Computed values

potassium gadolinium fluoride KGdF4 (space group P4/mmm) by r2SCAN meta-GGA → density 4.81 g/cm³, energy above competing phases 26 meV/atom, cohesive energy 5.35 eV/atom
potassium arsenide K3As (space group P6_3/mmc) by r2SCAN+rVV10 → energy of formation -0.47 eV/atom; vs measured: formation enthalpy = -190 kJ/mol (298 K, thermochemical tables)
Ni-Co-Ga compound Ni2CoGa (space group I4/mmm) by r2SCAN meta-GGA → density 9.11 g/cm³, energy above competing phases 65 meV/atom, cohesive energy 4.40 eV/atom, states at Fermi level 0.37 per eV per atom
cobalt fluoride Co3F8 (space group C2/m), start: HSE06 by G₀W₀@HSE06 → band gap by G0W0 from HSE06 3.79 eV, least direct gap within one spin by G0W0 from HSE06 5.13 eV, splitting of the conduction edge between the spins by G0W0 from HSE06 3.46 eV, splitting of the valence edge between the spins by G0W0 from HSE06 1.31 eV
nickel iron oxide NiFe2O4 (space group R3m) by r2SCAN+U → energy of formation -1.53 eV/atom; vs measured: NiFe2O4 (trevorite, Fd-3m): formation enthalpy = -1070.5 kJ/mol (298 K)
CaNi3Cu2 (space group P6/mmm) by r2SCAN meta-GGA (remark: the magnetic order is undecided) → largest atomic moment 0.23 μB, magnetisation 0.08 T, size of the spin polarisation at Fermi level 43 %, lead of parallel spins over the best other order 0.0 meV per magnetic atom
Mo7B2C3 (space group C2/m) by r2SCAN meta-GGA → shear modulus 158.5 GPa, Young's modulus 407 GPa
MoSI (space group P-1) by r2SCAN+rVV10 → net moment 0.00 μB/atom